{"formula": "La2Co4ZnGe3", "sg": "P-4m2", "xc": "DFT (PBEsol)", "remark": "without LO-TO splitting", "highest phonon wavenumber at q = 0 (without LO–TO splitting) [cm⁻¹]": 261}
{"formula": "SrYAgSe3", "sg": "Cmcm", "xc": "PET-MAD-S 1.6+D3(BJ) (machine-learned potential)", "remark": "without LO-TO splitting", "highest phonon wavenumber at q = 0 (without LO–TO splitting) [cm⁻¹]": 196}
{"formula": "hexagonal yttrium(III) oxide", "sg": "P-3m1", "case": "P = 8 GPa", "xc": "DFT (PBEsol)", "remark": "without LO-TO splitting", "highest phonon wavenumber at q = 0 (without LO–TO splitting) [cm⁻¹]": 533, "lab value": "Y2O3 (Ia-3) at ambient pressure: highest zone-centre phonon = 592 cm⁻¹ (powder, Raman)"}
{"formula": "LuZr2N3", "sg": "P-3m1", "xc": "DFT (r2SCAN)", "remark": "without LO-TO splitting", "highest phonon wavenumber at q = 0 (without LO–TO splitting) [cm⁻¹]": 527}